Formula	Space group	Case	Functional	Remark	Result	experimental value
FePt₂Cd	P4/mmm, No. 123	-	r²SCAN	-	density 14.88 g/cm³; mean distance to the nearest neighbour 2.693 Å; lattice constant a 2.899 Å; lattice constant c 7.416 Å; mean distance from the Cd site to its 12 nearest neighbours 2.908 Å	-
Ge₅Si₃C₆	Cm, No. 8	-	HSE	-	computed band gap 0.00 eV	-
HfCu₃S₄	P4̄3m, No. 215	-	PET-OMat-S (machine-learned potential)	-	longitudinal speed of sound in a polycrystal 3.623 km/s; transverse speed of sound in a polycrystal 2.062 km/s; elastic Debye temperature 244.9 K	-
WSi₅C₆	C222, No. 21	-	PET-OMat-S (machine-learned potential)	without LO-TO splitting	highest zone-center phonon 795 cm-1	-
CuGaSiO₄	Imma, No. 74	-	HSE12s	-	computed band gap 1.59 eV	-
FrPdO₂	Cmcm, No. 63	-	HSE	-	computed band gap 0.00 eV	-
BiSbAs₂	R3m, No. 160	-1% uniaxial deformation along [11̄00]	optPBE-vdW	doubtful	mean Fermi velocity 4.877 10⁵ m/s	-
Sr₃Ti₂ZrO₉	P3̄m1, No. 164	under biaxial strain of +2.4% in the (0001) plane	r²SCAN	without LO-TO splitting	highest zone-center phonon 811 cm-1	-
Sn2Ge9Pb	P3m1	-	r2SCAN+SOC	-	volume 26.3 Å³/atom	-
La₂Ag₂SiAl	P3m1, No. 156	-	optB88-vdW	-	computed band gap 0.00 eV	-
antiperovskite Mn₃SnN	-	-	r2SCAN+rVV10	-	density of states within about 0.4 eV of the Fermi level 0.689 states/eV per atom; spin polarisation near the Fermi level -58.29 %; largest spin moment on one atom 3.279 μB	ordered moment 2.5 μB (powder, for Mn, 250 K, neutron diffraction)
Sc6WO12	R-3	+5.4% shear strain between [1-100] and [0001]	r²SCAN	without LO-TO splitting	highest zone-center phonon 844 cm-1	-
Cu₂Al₂S₂TeSe	P1, No. 1	-	WC	doubtful: it includes the strain energy of another functional's geometry	energy of mixing from CuAlSTe and CuAlSSe in the Cc structure 9.192 meV/atom	-
Ta₃P₅	Cmcm, No. 63	under biaxial strain of +1.5% in the (010) plane	HSE	-	density of states within about 0.4 eV of the Fermi level 0.421 states/eV per atom; energy relative to the unstrained cell 5.020 meV/atom; mean in-plane stress, positive in tension 2.828 GPa	-
Hf₃NbCN₃	Pmmm, No. 47	at the lattice parameters of Hf₃ZrCN₃	HSEsol	-	density of states within about 0.2 eV of the Fermi level 0.246 states/eV per atom	-
Ta₃Nb₂Au	P4/mmm, No. 123	-	r²SCAN	-	lattice constant a 3.354 Å; lattice constant c 9.535 Å; density 14.33 g/cm³; mean distance to the nearest neighbour 2.832 Å	-
ZrPd₃Au₂	Cmmm, No. 65	under biaxial strain of -2% in the (001) plane	r²SCAN	-	density of states within about 0.2 eV of the Fermi level 0.345 states/eV per atom; energy relative to the unstrained cell 8.951 meV/atom; mean in-plane stress, positive in tension -4.505 GPa	-
ZrTiNi₂Ge₄	P4mm, No. 99	-	LDA (VWN)	-	density of states within about 0.2 eV of the Fermi level 0.704 states/eV per atom	-
HfMoCu	P4/nmm	-	GGA-PBEsol	-	formation energy -0.15 eV/atom	-
Ba₂Al₄Si₃Ge	P4̄m2, No. 115	-	AM05	-	density of states within about 0.2 eV of the Fermi level 0.357 states/eV per atom	-
Hf₃MoN₄	Pmm2, No. 25	-	HSE03+SOC	-	computed band gap 0.00 eV	-
blue gold (AuIn₂)	-	-	HSE	-	formation energy -0.27 eV/atom	formation enthalpy -18 kcal/mol (298.15 K)
NaBa2AgBr6	R3	at 0.5 GPa	r²SCAN	-	lowest optical phonon at the zone centre (negative if imaginary) 44.26 cm⁻¹; mean electronic relative permittivity 3.196; long-wavelength refractive index (mean over directions) 1.788; birefringence (extraordinary less ordinary index) -0.028	-
CrMoIr₈	P4/m, No. 83	-	PBEsol+DMFT	-	largest lasting moment of a d shell in the paramagnet 1.393 μB; largest instantaneous moment of a d shell 2.441 μB; mass enhancement of the quasiparticles 1.455	-
Lu₂Ti₂O₇	C2/m, No. 12	-1.5% uniaxial deformation along [001]	r2SCAN+SOC	-	energy relative to the unstrained cell 1.280 meV/atom; uniaxial stress, positive in tension -1.902 GPa	-
TiZn2	P-3m1	on the lattice of ScZn2	r²SCAN	-	mean distance to the nearest neighbour 2.767 Å; mean distance from the Ti site to its 14 nearest neighbours 2.979 Å	-
Y₂GaAlN₄	I4̄, No. 82	-	SCAN	-	computed band gap 3.10 eV	-
CaLa₂TiO₆	R3̄, No. 148	-	HSE	without LO-TO splitting	highest zone-center phonon 703 cm-1	-
NaAg2PoF	P4/mmm	-	HLE17	-	computed band gap 0.00 eV	-
ZnSiN₂	P3m1, No. 156	at 6 GPa	r²SCAN	-	lattice constant a 3.013 Å; lattice constant c 5.175 Å; density 4.959 g/cm³; mean distance to the nearest neighbour 1.764 Å; shortest distance from Zn to its first shell of neighbours 1.928 Å; longest distance from Zn to its first shell of neighbours 2.063 Å	-
β-WB	Cmcm	+1.2% uniaxial strain along [010]	HISS	-	lowest optical phonon at the zone centre (negative if imaginary) 158.9 cm⁻¹	-
Zn₂TeSe	Cm, No. 8	-	HSE12	-	electron effective mass 0.19 m_e	-